First-principles data

AlPO4 in P63mc was studied in DFT-PBE, where its ΔE_f equals -2.62 eV/atom. As measured, AlPO4 (hexagonal, P3121) has a formation enthalpy of -1734 kJ/mol (298.15 K).

Sr2ZrRuO6 in P4/mmm, #123 was studied in DFT-PBEsol, where its magnetization M equals 0.19 Bohr magnetons per atom.

Within DFT-PBEsol, CdMnSeTe in Cm, #8 (ε_[100] = -0.75%, uniaxial) is found to have a unit cell dimension a of 7.342 Å, a b of 4.362 Å, a lattice constant c of 7.522 Å, a volumetric mass density of 5.440 g/cm^3, a mean nearest-neighbour distance of 2.554 Å and a d_min(Cd–first shell) of 2.638 Å.

Within r2SCAN+D3(BJ), 3R-gallium selenide (ε_biax = +1.2% in the (0001) plane) is found to have a lowest optical phonon frequency at Γ (imaginary shown as negative) of 60.81 cm⁻¹.

Within MACE-MPA-0 (machine-learned potential), ScGa2Al3N6 in P3m1, #156 is found to have a C44 of 6.93 GPa and a VRH Poisson's ratio of 0.387.

SnZnO2 in Cm, #8 was studied in PBE0@PBE, where its calculated direct band gap equals 3.524 eV.

Within PET-OMat-S (machine-learned potential), Co3Cu3Cd2N2 in P-4m2, #115 (ε_biax = +2.4% in the (001) plane) is found to have an atomic volume of 12.2 Å^3/atom.

Within DFT-PBEsol, zinc-blende CuCl in F-43m (-0.75% biaxial strain in the (110) plane) is found to have a strain-induced change in total energy of 0.295 meV per atom and a mean in-plane stress σ_∥ (positive = tensile) of -0.319 GPa.

Ba2ZrPbO6 in I4/m was studied in DFT-PBEsol (remark: without LO-TO splitting), where its highest-frequency Γ mode without LO–TO splitting equals 719 cm⁻¹.

Within PBE+U, AgFeMo2O8 in P2/c, #13 is found to have a magnetization M of 0.42 Bohr magnetons per atom.

Sc6InN7 in Immm was studied in SevenNet-0+D3(BJ) (machine-learned potential), where its atomic volume equals 11.4 Å^3/atom.

cubic PbHfO3 in Pm-3m was studied in DFT-PBE, where its calculated energy band gap equals 2.45 eV. Experiment gives PbHfO3 (perovskite, Pbam) a band gap of 3.4 eV (optical measurement).

PbCaH4 in Pmn2_1, #31 was studied in DFT-PBEsol, where its DOS within ~0.4 eV of E_F equals 0.038 states/eV per atom, its Voigt–Reuss–Hill shear modulus equals 17.71 GPa, its Young's modulus (Voigt–Reuss–Hill average) equals 46.29 GPa, its VRH Poisson's ratio equals 0.307, its isotropic aggregate V_P equals 3.363 km s⁻¹ and its polycrystalline transverse sound velocity equals 1.775 km s⁻¹.

Within PBE0@PBE, C (carbon) in Ia-3, #206 ((110)-plane biaxial strain: +2.4%, cell clamped out of plane) is found to have a calculated energy band gap of 4.36 eV. In the lab, unstrained C (diamond, Fd-3m) shows a band gap of 5.48 eV (CVD).

CoAg2Cu in R3m (-2% uniaxial strain along [0001]) was studied in PET-OMat-S (machine-learned potential), where its strain-induced change in total energy equals 2.642 meV per atom and its uniaxial tensile stress (negative in compression) equals -2.881 GPa.

ScTaO4 (scandium tantalate) in Cmmm, #65 was studied in SevenNet-0 (machine-learned potential), where its lowest optical phonon frequency at Γ (imaginary shown as negative) equals 44.00 cm⁻¹.

Within PBE+D3(BJ), a free-standing 2D crystal of SnS2 (tin disulfide) is found to have an E_vac − E_VBM of 6.75 eV.

Hf2MnCo in I4mm, #107 was studied in DFT-PBEsol, where its atomic volume equals 14.9 Å^3/atom.

BaCaGe2O6 in P4/mmm was studied in rigid-ion Morse (force field), where its atomic volume equals 11.3 Å^3/atom.

Sn2CGe in P-4m2, #115 was studied in DFT-PBEsol, where its volumetric mass density equals 6.177 g/cm^3, its mean nearest-neighbour distance equals 2.350 Å, its unit cell dimension a equals 3.906 Å, its lattice constant c equals 5.674 Å and its avg. NN distance at the Sn site (2 neighbors) equals 2.278 Å.

Within WC, ZrSiO4 (zirconium silicate) in P-3m1, #164 is found to have an atomic volume of 22.8 Å^3/atom. Experimentally, ZrSiO4 (I41/amd) has a volume of 10.90 Å³/atom (diffraction).

Within SCAN, GeSi2N4 in Cc (+1% uniaxial strain along [010]) is found to have a calculated direct band gap of 3.643 eV.

Within PBE+D3(BJ), ordered InSe0.75S0.25 in R3m, #160 (under 4 GPa pressure) is found to have a directionally averaged hole effective mass (harmonic mean) of 0.200 m₀.

L12 TaCo3 in Pm-3m, #221 was studied in DFT-PBEsol, where its lowest optical phonon frequency at Γ (imaginary shown as negative) equals 172.4 cm⁻¹.

ordered W0.5Mo0.5S2 in P-6m2, #187 (ε_[11-20] = +3%, uniaxial) was studied in DFT (r2SCAN), where its calculated direct band gap equals 1.524 eV. In experiments on unstrained W0.5Mo0.5S2 (alloy, P63/mmc), the smallest direct gap is 1.92 eV (80 K, reflectance).

BN (boron nitride) in P-6m2, #187 was studied in DFT (LDA) (remark: doubtful: it includes the strain energy of another functional's geometry), where its relative energy vs. the P63/mmc polymorph equals -2.17 meV per atom.

Within DFT (LDA), BSb (boron antimonide) in P-6m2, #187 (remark: without LO-TO splitting) is found to have a highest-frequency Γ mode without LO–TO splitting of 734 cm⁻¹.

Within DFT-PBE, WMo in Cmmm (+2% biaxial strain in the (010) plane) is found to have a lowest optical phonon frequency at Γ (imaginary shown as negative) of 120.6 cm⁻¹.

Within PBE+D3(BJ), VPtSSe3 in P3m1, #156 (ε_biax = -1.5% in the (0001) plane) is found to have a unit cell dimension a of 3.527 Å, a lattice constant c of 10.65 Å, a volumetric mass density of 7.452 g/cm^3, a mean nearest-neighbour distance of 2.461 Å, a d_min(Pt–first shell) of 2.481 Å and a longest Pt–neighbour distance in the first coordination sphere of 2.487 Å.

Na2Si2O5 (sodium disilicate) in P4/mmm, #123 (ε_biax = -0.5% in the (100) plane) was studied in MACE-MPA-0+D3(BJ) (machine-learned potential), where its strain-induced change in total energy equals 0.177 meV per atom and its mean in-plane stress σ_∥ (positive = tensile) equals -0.648 GPa.

Mg2Cd4S3Te3 in P3m1, #156 was studied in DFT-PBEsol, where its volumetric mass density equals 4.722 g/cm^3, its mean nearest-neighbour distance equals 2.592 Å, its unit cell dimension a equals 4.322 Å, its lattice constant c equals 21.25 Å and its avg. NN distance at the Cd site (4 neighbors) equals 2.683 Å.

Cd2ZnS2Se in P3m1, #156 (ε_biax = +0.75% in the (0001) plane) was studied in DFT-PBEsol, where its directionally averaged hole effective mass (harmonic mean) equals 0.290 m₀, its strain-induced change in total energy equals 0.582 meV per atom and its mean in-plane stress σ_∥ (positive = tensile) equals 0.713 GPa.